Calculated properties

KNaTl₂I₄ (space group P2/m), +3% uniaxial deformation along [100]; DFT (PBEsol); volume: 40 Å³/atom
BaMgPt2Zn (space group I-4m2); PET-MAD-S 1.6 (machine-learned potential); volume: 22 Å³/atom
YZrBi (space group I4/mmm); hybrid DFT (HSE06); theoretical band gap: 0.0 eV
δ-GaSe (space group P6₃mc), -2% uniaxial deformation along [112̄0]; CHGNet 0.3.0+D3(BJ) (machine-learned potential); volume: 24 Å³/atom [measured: unstrained GaSe (P63mc): volume 24.41 Å³/atom (diffraction)]
AlNbO₄ (space group F4̄3m), in the GaNbO₄ lattice; MACE-MPA-0 (machine-learned potential); lowest optical phonon at the zone centre (negative if imaginary): 132.7 cm⁻¹
NaAlS₂ (space group I4̄m2); DFT (PBEsol); hole mass (harmonic mean over directions): 0.949 m_e; elastic constant C11: 126.0 GPa; elastic constant C12: 1.92 GPa; elastic constant C13: 17.89 GPa; elastic constant C33: 89.42 GPa
kotulskite (PdTe) (space group P6₃/mmc); DFT-LDA; volume: 21 Å³/atom [measured: volume 21.17 Å³/atom (diffraction)]
GdTeSe2O (space group P4/nmm), on the lattice of LaTeSe2O; hybrid DFT (HSE06); magnetic moment: 1.4 μB/atom
SrAuZn₃ (space group I4mm); DFT (r2SCAN); lattice constant a: 4.315 Å; lattice constant c: 11.08 Å; density: 7.743 g/cm³; mean distance to the nearest neighbour: 2.722 Å
Ba₂AuP (space group R3m); DFT (r2SCAN); lattice constant a: 4.628 Å; lattice constant c: 23.79 Å; density: 5.673 g/cm³; mean distance to the nearest neighbour: 3.250 Å
Li₂YSbTe₃Se (space group Pm); DFT (r2SCAN); static dielectric constant: 46
ScAt₃ (space group Cmcm); DD-r2SCANH; theoretical band gap: 2.4 eV
Cs₂PdBr₄ (space group I4/mmm); rSCAN; theoretical band gap: 1.8 eV
BaIrGe (space group P4/nmm), under biaxial strain of -3% in the (001) plane; hybrid DFT (HSE06); density of states within about 0.2 eV of the Fermi level: 0.522 states/eV per atom; energy relative to the unstrained cell: 22.89 meV/atom; mean in-plane stress, positive in tension: -4.127 GPa
LaCu2Si3 (space group P6/mmm); hybrid DFT (HSE06); density of states within about 0.2 eV of the Fermi level: 0.236 states/eV per atom; shear modulus (Hill average): 47.96 GPa; Young's modulus (Hill average): 125.3 GPa; elastic constant C11: 165.4 GPa; elastic constant C12: 83.32 GPa; elastic constant C13: 63.07 GPa
In₂Al₂N₃As (space group C2), in the In₂Al₂N₃P lattice; GW (G0W0 from HSE06); theoretical smallest direct gap: 1.176 eV